Calculated properties

PW91 predicts that a neutral O vacancy in ZnO (F-43m) (32-atom cell, Zn-rich) (remark: doubtful: it includes the strain energy of another functional's geometry) has an energy of formation of 1.1 eV.
DFT (PBE) predicts that a (0001)-cut slab of Cu (copper) (approximately 15 Å thick, with Ag on the outermost Cu sites) has a near-Fermi-level density of states (DOS, window half-width ≈ 0.2 eV) of 0.301 states/eV per atom.
DFT (PBEsol) gives a vanadium atom occupying a Sn lattice site in SnSi$_2$Ge$_3$ (P3m1) (1 of 4 replaced) a near-Fermi-level density of states (DOS, window half-width ≈ 0.4 eV) of 0.197 states/eV per atom, a spin polarisation near the Fermi level of 40.51 %, a net spin magnetization integrated over the cell of 1.352 μ_B and a largest atomic spin magnetic moment of 1.420 μ_B.
PBE+D3(BJ) gives a sheet of β-InSe (P63/mmc) (2 layers) a CBM depth below vacuum of 4.6 eV. In the lab, InSe (layered, R3m) shows an electron affinity of 4.45 eV (few layers).
revPBE+D3(BJ) predicts that Ga substituting for Ge (next to 3 C and 1 Ge) in Ge2SiC (Cm) (6.25% Ga) has a near-Fermi-level density of states (DOS, window half-width ≈ 0.4 eV) of 0.166 states/eV per atom.
DFT (PBE) gives a (001) slab of TiCoSi (Pnma) (6.9 Å slab) a vacuum work function of 3.8 eV.
DFT-LDA predicts that a (11-20) slab of ordered PbS$_{0.5}$Se$_{0.5}$ (R-3m) (4.3 Å slab) (remark: doubtful: it includes the strain energy of another functional's geometry) has a surface energy per unit area of 0.3 J/m^2.
MACE-MPA-0 (machine-learned potential) predicts that InGaAlP$_3$ (P3m1) has an enthalpy of formation of -0.4 eV per atom.
r2SCAN meta-GGA predicts that a (100) slab of Y$_2$AlSi$_2$ (Immm) (8.2 Å slab) has a calculated bandgap of 0.0 eV.
WC predicts that a Cr atom occupying a Fe lattice site in Fe$_2$Ni (I4/mmm) (25% Cr doping, -2% biaxial strain in the (001) plane) (remark: doubtful) has a near-Fermi-level density of states (DOS, window half-width ≈ 0.4 eV) of 0.991 states/eV per atom, a spin polarisation near the Fermi level of -37.68 %, a net spin magnetization integrated over the cell of 5.369 μ_B and a largest atomic spin magnetic moment of 2.279 μ_B.
DFT (PBEsol) gives a Si atom occupying an Al lattice site in D03 triiron aluminide (1 of 8 replaced) an energy of substitution of -0.8 eV.
non-SCC DFTB (tight binding) predicts that a (10-10) slab of SiC (silicon carbide) (P6$_3$/mmc) (9.9 Å slab) has a surface energy per unit area of 1.4 J/m^2. As measured, SiC (hexagonal, P63mc) has a mean surface energy of 3 J/m².
HSE06@PBE gives a (100) slab of Ag$_2$Se (silver selenide) (Cmcm) (9.2 Å slab) a calculated bandgap of 2.1 eV. Experimentally, bulk Ag2Se (P212121) has a band gap of 0.07 eV (approximate).
DFT-LDA predicts that a (010) slab of Sn$_2$Sb$_2$Se$_5$ (Cm) (5.9 Å slab) has a CBM depth below vacuum of 4.0 eV.
PBE+D3(BJ) gives a (11-20) slab of Ga$_2$AlB$_2$P$_5$ (R3m) (3.6 Å slab) a CBM depth below vacuum of 4.0 eV.
DFT-LDA predicts that a (100) slab of Zr$_4$PtZn (C2/m) (21.7 Å slab) has a calculated bandgap of 0.0 eV.